First-principles data

| formula | symmetry | case | lab value | method | remark | result |
|---|---|---|---|---|---|---|
| R8 Si | R-3 | +1% biaxial strain in the (0001) plane | - | RPBE | - | lowest zone-center optical phonon frequency (negative if imaginary) 135.3 cm⁻¹ |
| VAsF | P3m1, #156 | - | - | PW91 | - | DOS within ~0.2 eV of EF 0.612 states/eV per atom |
| ordered Cd0.2Zn0.8O | Imm2, #44 | - | - | DFT-PBEsol | doubtful: the gap is so narrow that the bands may be inverted | reciprocal of the direction-averaged inverse hole effective mass 0.185 m_0 |
| ordered CdS0.8Se0.2 | R3m, #160 | at 2 GPa | - | vdW-DF-C09 | - | calculated band gap 0.86 eV |
| GeZr2O6 | C222, #21 | - | - | DFT-PBE | doubtful | reciprocal of the direction-averaged inverse hole effective mass 3.264 m_0 |
| AgZn | Fd-3m, #227 | - | AgZn (Pm-3m): volume 15.72 Å³/atom (diffraction) | PET-OMat-S (machine-learned potential) | - | volume 16.4 Å3/atom |
| FeCoNi | I4mm, #107 | - | Fe0.333Co0.333Ni0.333 (alloy, Fm-3m): saturation moment per atom 1.702 μB (5 K, SQUID magnetometry) | DFT (r2SCAN) | - | net magnetization 1.79 μ_B/atom |
| CdSiO3 | R32, #155 | - | CdSiO3 (phase not stated): formation enthalpy -284.5 kcal/mol (298 K) | MACE-MPA-0+D3(BJ) (machine-learned potential) | - | E_f -2.03 eV/atom |
| BiNbO4 | Cmmm, #65 | - | BiNbO4 (P-1): band gap 3.36 eV (powder, diffuse reflectance) | GW (G0W0 from PBE) | - | calculated smallest valence-to-conduction band gap at the same k-point 2.082 eV |
| baddeleyite-type TiO2 | P21/c | - | TiO2 (phase not stated): formation enthalpy -218 kcal/mol (298 K) | vdW-DF-C09 | - | E_f -3.39 eV/atom |
| LaYO3 | P3m1, #156 | biaxial ε∥ = +1%, (0001) plane | - | GW (G0W0 from PBE) | - | calculated band gap 5.58 eV |
| Mn3SnN | R-3m | +2.4% biaxial strain in the (0001) plane | - | MACE-MPA-0 (machine-learned potential) | - | volume 12.9 Å3/atom |
| ordered GeS0.25Se0.75 | Pm, #6 | at 8 GPa | GeS0.25Se0.75 (alloy, Pnma): band gap 1.27 eV (nanostructure, diffuse reflectance) | DFT (r2SCAN) | doubtful: the gap is so narrow that the bands may be crossed or inverted | calculated band gap 0.14 eV |
| Sn2PbSi | Pmm2, #25 | +1.5% biaxial (001) strain at constant perpendicular cell length | - | LAK | - | energy relative to the unstrained structure 4.204 meV/atom; direction-averaged in-plane stress σip (positive for tension) 1.251 GPa |
| BaCaTi2O6 | Fm-3m | -1.5% biaxial strain in the (111) plane | - | DFT (r2SCAN) | - | volume 11.9 Å3/atom |
| ZnO | P4_2/mnm, #136 | - | ZnO (P63mc): volume 11.90 Å³/atom (293 K, diffraction) | DFT (LDA) | - | volume 12.0 Å3/atom |
| trigonal Ge2Sb2Te5 | - | uniaxial [1-100] strain of +1% | unstrained Ge2Sb2Te5 (hexagonal, P-3m1): optical gap 0.5 eV | rev-vdW-DF2 | - | calculated band gap 0.19 eV |
| Fe2Co2PdNi3 | Pmm2, #25 | - | - | DFT (LDA) | - | DOS within ~0.2 eV of EF 0.768 states/eV per atom; spin polarisation in the vicinity of the Fermi level -57.71 %; largest atomic spin magnetic moment 2.861 μ_B |
| YAgSTe | Pmm2, #25 | - | - | PET-OMat-S+D3(BJ) (machine-learned potential) | - | volume 24.6 Å3/atom |
| ZrSiO4 | Ima2, #46 | at 3 GPa | - | DFT-PBEsol | doubtful | reciprocal of the direction-averaged inverse hole effective mass 2.463 m_0 |
| SrFePt | Imma, #74 | uniaxial [100] strain of -1.2% | - | DFT-PBEsol | - | net magnetization 0.87 μ_B/atom |
| Mg2AsCl | R3m | +2.25% uniaxial strain along [0001], other dimensions held | - | PET-OMAD-S+D3(BJ) (machine-learned potential) | doubtful: it relaxed to a cell whose proportions differ from the given one's by over 8% | energy relative to the unstrained structure 1.137 meV/atom; uniaxial stress σ (positive in tension) 0.645 GPa |
| Cu3Fe | Fm-3m, #225 | fixed Ni3Fe cell | - | AM05 | - | calculated band gap 0.00 eV |
| ordered GaSe0.5S0.5 | - | two-dimensional structure | - | vdW-DF-cx | doubtful | ionization potential (IP) 6.01 eV |
| WMo2Si6 | C222 | +2% uniaxial strain along [100] | - | DFT (r2SCAN) | - | volume 13.5 Å3/atom |
| CoAg | P-6m2, #187 | - | - | DFT-PBEsol | - | DOS within ~0.2 eV of EF 1.175 states/eV per atom; average band velocity magnitude at EF 3.026 10⁵ m/s; spin polarisation in the vicinity of the Fermi level -74.45 %; largest atomic spin magnetic moment 1.806 μ_B |
| ordered In0.5Al0.25Ga0.25N | Cm, #8 | - | - | DFT-PBEsol | - | volume 13.1 Å3/atom |
| PbSrPt2O6 | P-6m2, #187 | - | - | mBJ | - | electron effective mass 0.90 m_0 |
| CeHf3Si4 | Pm, #6 | - | - | DFT (r2SCAN) | - | shortest Ce nearest-neighbour distance 2.829 angstrom; distance from cerium to the furthest atom in its first coordination sphere 3.061 angstrom |
| Cs2SnI6 | Fm-3m, #225 | -3% biaxial (001) strain at constant perpendicular cell length | - | PET-MAD-S 1.6+D3(BJ) (machine-learned potential) | - | lowest zone-center optical phonon frequency (negative if imaginary) 16.43 cm⁻¹ |
| ordered Ta0.5Nb0.5O2 | P2_1/c, #14 | biaxial ε∥ = +3.6%, (100) plane | - | DFT (r2SCAN) | doubtful | energy relative to the unstrained structure 38.88 meV/atom |
| ordered HgGaS0.25Se1.75 | P3m1, #156 | fixed In4Ga4SSe7 cell | - | r2SCAN+D3(BJ) | - | mean nearest-neighbour distance 2.559 angstrom; ⟨dNN⟩ (Hg site, 4-fold coordination) 2.682 angstrom |